Experiment gives AgGaO2 (R-3m) a = 2.989, c = 18.534 Å (3-layer polytype, powder). Calculations on delafossite silver gallium oxide in R3̄m with PBEsol yield a lattice constant a of 2.988 Å, a lattice constant c of 18.52 Å, a density of 7.293 g/cm³, a mean distance to the nearest neighbour of 2.018 Å and a mean distance from Ag to its 2 nearest neighbours of 2.078 Å.
With Hartree-Fock, we obtain for ordered Rb₀.₅K₂.₅P in P3m1 a shear modulus (Hill average) of 6.64 GPa, a Young's modulus (Hill average) of 17.23 GPa, an elastic constant C11 of 24.64 GPa, an elastic constant C12 of 12.64 GPa and an elastic constant C13 of 5.78 GPa.
Calculations on zircon-type ScVO4 in I41/amd with PBEsol yield a formation energy of -3.0 eV/atom.
With PBEsol, we obtain for NaLi₂P in R3m a formation energy of -0.5 eV/atom.
With PET-OMat-S+D3(BJ) (machine-learned potential), we obtain for Mg2ZnO3 in I4/mmm (-1.6% uniaxial strain along [001]) a volume of 9 Å³/atom.
Calculations on K2S2O5 in P21/m with PBEsol yield a lowest optical phonon at the zone centre (negative if imaginary) of 46.80 cm⁻¹.
With vdW-DF-cx, we obtain for Cu2ZnBr4 in I-42m a bulk modulus of 26 GPa.
Calculations on ordered Ga₀.₅Al₀.₅BSb₂ in Pmm2 with SevenNet-l3i5 (machine-learned potential) yield a shear modulus (Hill average) of 22.39 GPa, a Young's modulus (Hill average) of 59.32 GPa, a highest zone-centre vibration of the computed cell of 429.3 cm⁻¹, an energy of mixing from GaAl3Sb4 and GaB3Sb4 in the Pmm2 structure of 74.67 meV/atom, a Poisson's ratio (Hill average) of 0.325 and a Vickers hardness (empirical estimate) of 3.381 GPa.
With r²SCAN, we obtain for Ga₅N₂P₃ in R3m a lattice constant a of 3.600 Å, a lattice constant c of 44.19 Å, a density of 4.718 g/cm³ and a mean distance to the nearest neighbour of 2.128 Å.
With PBEsol, we obtain for vanadium diboride in R3̄m (+1.6% strain along [0001], no Poisson relaxation) a lowest optical phonon at the zone centre (negative if imaginary) of 277.4 cm⁻¹.
With evGW0@r2SCAN, we obtain for YTl₂BiSe₃S in Pm a computed band gap of 1.1 eV.
With LDA, we obtain for TiWN₂ in P6̄m2 (remark: doubtful: it includes the strain energy of another functional's geometry) a formation energy of -1.4 eV/atom.